Simulation summary

Calculations on the (11-20) surface of trigonal Al2AsBi (P3m1) (film thickness 8.6 Å) with MACE-MPA-0 (machine-learned potential) yield a γ_surf of 0.3 J/m2.
With MACE-MPA-0 (machine-learned potential), we obtain for the (11-20) surface of rhombohedral TiNbCN (R3m) (film thickness 9.3 Å) a γ_surf of 2.5 J/m2.
Calculations on the (010) surface of monoclinic ScCu2InO4 (scandium copper indium oxide) (C2/m) (film thickness 4.8 Å) with DFT-LDA yield an ionization potential of 4.6 eV.
Calculations on an As_O center (site 3 of 3) in trigonal Na14Mn2O9 (sodium manganese oxide) (P-3) (1 of 9 replaced) with AM05+U yield a net spin magnetization integrated over the cell of 9 μ_B and a max. atomic spin moment ms of 4.271 μ_B.
Calculations on a two-dimensional structure of AlBN2 with DFT (PBEsol) yield a largest normal-mode wavenumber at the simulation cell's Brillouin-zone center of 1283 cm-1.
Calculations on a Te_As center in zinc-blende GaAs (1 of 16 replaced) with DFT (PBEsol) (remark: doubtful) yield a substitutional energy of 0.9 eV.
Measurements on SrTiO3 (I4/mcm) find a band gap of 3.26 eV (perovskite, single crystal, 3 K, optical absorption). Calculations on antiferrodistortive SrTiO3 with WC yield a calculated E_gap of 2.0 eV.
Calculations on monoclinic Fe3Ni3Au2 intermetallic (P2/m) with DFT (PBEsol) (remark: doubtful: it includes the strain energy of another functional's geometry) yield an E_f of 0.2 eV atom⁻¹.